{"compound": "Co2 Ge3 Ni2 Si1", "space_group": "Pm", "system": "-3% uniaxial strain along [010], other dimensions held", "method": "DFT (PBE)", "electronic DOS in a window of about ±0.2 eV centered on the Fermi energy [states/eV per atom]": 0.366}
{"compound": "Al1 B3 N4", "space_group": "P-6m2", "method": "HSE06 hybrid DFT", "calculated min. direct gap [eV]": 3.849}
{"compound": "Cd1 La2 O6 Sn1", "space_group": "P4/mmm", "system": "on the lattice of La2ZnSnO6", "method": "DFT (PBEsol)", "remark": "doubtful", "electronic DOS in a window of about ±0.2 eV centered on the Fermi energy [states/eV per atom]": 0.109}
{"compound": "Al3 As5 In2", "space_group": "R3m", "system": "+1% biaxial strain in the (0001) plane", "method": "PET-OMAD-S+D3(BJ) (machine-learned potential)", "strain energy Es [meV per atom]": 1.999, "⟨σ∥⟩ (tension positive) [GPa]": 1.306}
{"compound": "Cd3 In2 O8 Sn1", "space_group": "Cm", "system": "-0.8% biaxial strain in the (010) plane", "method": "DFT (PBEsol)", "strain energy Es [meV per atom]": 0.904, "⟨σ∥⟩ (tension positive) [GPa]": -1.135}
{"compound": "As2 Ga1 In1", "space_group": "P-4m2", "system": "on the lattice of InGaSb2", "method": "DFT-LDA", "lowest optical-branch frequency at the BZ center (negative for an imaginary mode) [cm⁻¹]": 66.60}
{"compound": "Pb3NbPO8", "space_group": "R3m", "method": "vdW-DF-cx", "calculated min. direct gap [eV]": 2.861}
{"compound": "Co3 Ni1 Si8", "space_group": "R-3m", "system": "-2% biaxial strain in the (0001) plane", "method": "DFT (PBEsol)", "calculated electronic band gap [eV]": 0.00}
{"compound": "B2 AgCd", "method": "SevenNet-0 (machine-learned potential)", "volume [Å³ per atom]": 19.7, "lab value": "volume 18.46 Å³/atom (diffraction)"}
{"compound": "Au5 Ni3 Sn8", "space_group": "P-3m1", "method": "PET-OMat-S (machine-learned potential)", "VRH shear modulus G [GPa]": 27.41, "isotropic Young's modulus in the Voigt–Reuss–Hill (VRH) scheme [GPa]": 74.07, "elastic constant C11 [GPa]": 106.5, "elastic constant C12 [GPa]": 69.79, "elastic constant C13 [GPa]": 62.58, "elastic constant C33 [GPa]": 150.5}
{"compound": "KNaMgF4", "space_group": "I4mm", "system": "-2.4% biaxial strain in the (001) plane", "method": "PBE+rVV10L", "remark": "doubtful", "direction-averaged hole mass mh (harmonic mean) [m_0]": 3.810}
{"compound": "zinc blende HgTe", "method": "DFT (PBE)", "remark": "doubtful", "VRH shear modulus G [GPa]": 12.68, "isotropic Young's modulus in the Voigt–Reuss–Hill (VRH) scheme [GPa]": 33.84, "elastic constant C11 [GPa]": 43.54, "elastic constant C12 [GPa]": 29.41, "elastic constant C44 [GPa]": 18.74, "Poisson's ratio (Voigt–Reuss–Hill average)": 0.335, "lab value": "shear modulus 14.6 GPa (290 K, Hill average from single-crystal stiffnesses), Young's modulus 39.4 GPa (290 K, Hill average from single-crystal stiffnesses), C11 53.6 GPa (zinc blende, 300 K), C12 36.6 GPa (zinc blende, 300 K), C44 21.2 GPa (300 K), Poisson's ratio 0.344 (isotropic average of measured elastic constants)"}
{"compound": "L10 PdZn", "space_group": "P4/mmm", "system": "+0.8% uniaxial strain along [001]", "method": "PET-MAD-S 1.6 (machine-learned potential)", "lowest optical-branch frequency at the BZ center (negative for an imaginary mode) [cm⁻¹]": 176.8}
{"compound": "Ge1 O8 Sn3", "space_group": "Pmmm", "method": "DFT (PBE)", "volume [Å³ per atom]": 11.8}
{"compound": "Tl6TaNbO8", "space_group": "Amm2", "method": "RPBE", "volume [Å³ per atom]": 22.6}
{"compound": "Ge2 Ni1 Ru2 Si1", "space_group": "P3m1", "method": "r2SCAN meta-GGA", "electronic DOS in a window of about ±0.2 eV centered on the Fermi energy [states/eV per atom]": 0.895}